{"formula": "weissbergite (TlSbS2)", "sg": "P-1", "xc": "r2SCAN+D4", "formation energy [eV/atom]": -0.43}
{"formula": "PdH", "sg": "Fm3̄m", "xc": "r2SCAN", "volume [Å³/atom]": 8.6, "experiment": "volume = 8.12 Å³/atom (diffraction)"}
{"formula": "iodargyrite (AgI)", "case": "on the r2SCAN+rVV10 structure", "xc": "B3LYP", "calculated least direct gap [eV]": 2.78, "experiment": "band gap = 2.8 eV"}
{"formula": "delta-Ni₃Nb", "xc": "LDA", "formation energy [eV/atom]": -0.35, "experiment": "formation enthalpy = -127.2 kJ/mol (powder, calorimetry)"}
{"formula": "alpha-PtTi", "xc": "r2SCAN", "lattice constant a [Å]": 4.592, "lattice constant b [Å]": 2.775, "experiment": "a = 4.592, b = 2.761, c = 4.838 Å (powder, on the paper's own axes)"}
{"formula": "OsSe2", "sg": "Pa-3", "xc": "r2SCAN", "formation energy [eV/atom]": -0.27, "experiment": "formation enthalpy = -28.7 kcal/mol (298 K)"}
{"formula": "α-Al₂O₃", "sg": "R3̄c", "xc": "HSE06+D3", "elastic constant C33 [GPa]": 518, "elastic constant C44 [GPa]": 160, "elastic constant C66 [GPa]": 174, "experiment": "C33 = 499 GPa (α (sapphire), single crystal), C44 = 145 GPa (sapphire, single crystal), C66 = 168 GPa (sapphire, single crystal)"}
{"formula": "Fe₂MgO₄", "sg": "Imma", "xc": "B3LYP", "formation energy [eV/atom]": -2.19, "experiment": "Fe2MgO4 (magnesioferrite, Fd-3m): formation enthalpy = -1440 kJ/mol (298 K)"}
{"formula": "Cu3SbSe3", "sg": "Pnma", "xc": "r2SCAN0", "formation energy [eV/atom]": -0.32, "experiment": "formation enthalpy = -164 kJ/mol, or -0.243 eV per atom (at 298 K, by electromotive force measurements)"}
{"formula": "GdVO4", "sg": "I41/amd", "xc": "LDA", "isotropic shear modulus [GPa]": 49.0, "isotropic Young's modulus [GPa]": 132, "isotropic Poisson's ratio": 0.349, "elastic constant C11 [GPa]": 262, "elastic constant C12 [GPa]": 53.7, "elastic constant C13 [GPa]": 91.0}
{"formula": "CuAg₃S₂", "sg": "I4₁/amd", "xc": "LAK", "lattice constant a [Å]": 9.090, "lattice constant c [Å]": 11.928, "experiment": "a = 8.637, c = 11.769 Å (powder XRD)"}
{"formula": "LiNiPO4", "sg": "Pnma", "xc": "BLYP", "remark": "without LO-TO splitting", "highest zone-center phonon [cm-1]": 1052}